With the free ion's multiplets, we obtain for monoclinic Dy2O3 (C2/m) a theoretical free-ion effective moment per f ion at room temperature of 10.6 Bohr magnetons. With r²SCAN, we obtain for cubic Sc-Co-Zn compound ScCo4Zn (#216) a V/N of 13 A^3/atom. Calculations on cubic potassium iron niobium oxide (KFe3Nb4O12) (#204) with r²SCAN+U yield a V/N of 12 A^3/atom. Calculations on Cs2ZnMn2S4 (P42/nnm) with r²SCAN+rVV10 yield a largest atom-resolved magnetic moment of 4.10 Bohr magnetons, a saturation magnetization of 0.00 T and an E(lowest non-FM order) − E(FM) of -127 meV per magnetic atom. With GGA-PBE, we obtain for orthorhombic thallium chromium chloride (TlCrCl3) (#63) a V/N of 28 A^3/atom. With GGA-PBE, we obtain for orthorhombic Fe-Pd-Cu compound FePdCu (#44) a net magnetic moment μ of 1.1 μ_B/atom. Calculations on orthorhombic cesium silver oxide (CsAgO) (#63) with DD-r²SCANH with spin-orbit coupling yield an excess of the smallest direct bandgap over the fundamental bandgap at the DD-r2SCANH level of 0.19 eV. Calculations on cubic Rb2GeCl6 (#225) with r²SCAN+rVV10 yield a ρ of 3.20 g/cm^3, a decomposition energy ΔEd (compound minus competing phases) of -52 meV per atom and a cohesive energy of the solid of 3.22 eV per atom. Calculations on monoclinic Li3B2Cl9 (#4) with r²SCAN+rVV10 yield a heat of formation of -1.6 eV per atom. With HSE, we obtain for NaAlH4 (P21/c) a V/N of 10 A^3/atom. When NaAlH4 (I41/a) is measured, the volume is 11.92 Å³/atom (diffraction). With DFT-LDA, we obtain for triclinic mercury titanium iodide (Hg2TiI6) (#2) (compare: mixture) a calculated LDA band gap of 0.49 eV. Calculations on antiperovskite Ca3BiN with GGA-PBE yield a ρ of 4.81 g/cm^3, a decomposition energy ΔEd (compound minus competing phases) of -215 meV per atom and a cohesive energy of the solid of 3.73 eV per atom. Calculations on monoclinic PtRuSiS3 (#4) with r²SCAN yield a net magnetic moment μ of 0.0 μ_B/atom. With r²SCAN, we obtain for α-BiB3O6 (C2) a ρ of 4.93 g/cm^3, a decomposition energy ΔEd (compound minus competing phases) of 6 meV per atom and a cohesive energy of the solid of 6.05 eV per atom. As measured, it has a density of 5.033 g/cm³ (α, single crystal). With r²SCAN+rVV10, we obtain for tetragonal yttrium protactinium oxide (YPaO4) (#141) an elastic shear modulus of 91 GPa and a tensile modulus of 239 GPa. With r²SCANh, we obtain for NaRhS2 (R-3m) a V/N of 18 A^3/atom. Calculations on orthorhombic hafnium zirconium aluminum silicide (Hf2Zr2Al2Si) (#65) with r²SCAN yield a net magnetic moment μ of 0.0 μ_B/atom. With r²SCAN, we obtain for monoclinic uranium titanium oxide (U2TiO6) (#13) a ρ of 9.05 g/cm^3, a decomposition energy ΔEd (compound minus competing phases) of 22 meV per atom and a cohesive energy of the solid of 7.17 eV per atom. Calculations on Fe6N (C2/m) with r²SCAN yield a heat of formation of 0.0 eV per atom. Calculations on monoclinic sodium lanthanum iron oxide (Na2LaFeO6) (#11) with r²SCAN+U yield a V/N of 13 A^3/atom. Calculations on Zr2MoB2 (P4/mbm) with r²SCAN yield a net magnetic moment μ of 0.0 μ_B/atom. With GGA-PBE, we obtain for cubic Ir-Sn compound IrSn2 (#225) a net magnetic moment μ of 0.0 μ_B/atom. With HSE, we obtain for orthorhombic AlHTe (#58) a calculated band gap Eg of 3.7 eV. With r²SCAN, we obtain for monoclinic barium cobalt sulfide (BaCoS2) (#11) a V/N of 23 A^3/atom. Measurements on BaCoS2 (Cmme) find a volume of 23.35 Å³/atom (295 K, diffraction). Calculations on trigonal rubidium copper chromium chloride (Rb2CuCrCl6) (#164) with r²SCAN+U yield a calculated band gap Eg of 0.6 eV. With r²SCAN, we obtain for monoclinic cesium lead oxide (CsPb2O4) (#10) (ISPIN = 1) a heat of formation of -1.1 eV per atom. Calculations on tetragonal CsPb2Br5 (I4/mcm) with r²SCAN+rVV10 yield a V/N of 33 A^3/atom. With r²SCAN, we obtain for monoclinic SrSnSiO5 (#15) a net magnetic moment μ of 0.0 μ_B/atom. Calculations on tetragonal silver manganese fluoride (AgMnF3) (#140) with HSE yield a calculated band gap Eg of 2.4 eV. Calculations on SrCoN (Pbcm) (double counting: fixed, kelvin: 600) with PBEsol+DMFT at 600 K with a fixed double counting, paramagnetic yield a m*/m_DFT from DMFT of 3.1, a linear specific-heat coefficient γ (DMFT, per f.u.) of 25.2 mJ/(mol K²), a DMFT long-time local moment along one axis in the paramagnetic state, maximum over sites of 1.0 Bohr magnetons and a largest DMFT instantaneous on-site magnetic moment (z component) of 1.70 Bohr magnetons. Calculations on SrLaFeSnO6 (Pc) with r²SCAN+U yield a ρ of 6.45 g/cm^3 and a decomposition energy ΔEd (compound minus competing phases) of 24 meV per atom. Calculations on tetragonal cesium sodium tantalum selenide (CsNa2TaSe4) (#121) with r²SCAN yield a ρ of 4.20 g/cm^3, a decomposition energy ΔEd (compound minus competing phases) of 18 meV per atom and a cohesive energy of the solid of 3.86 eV per atom.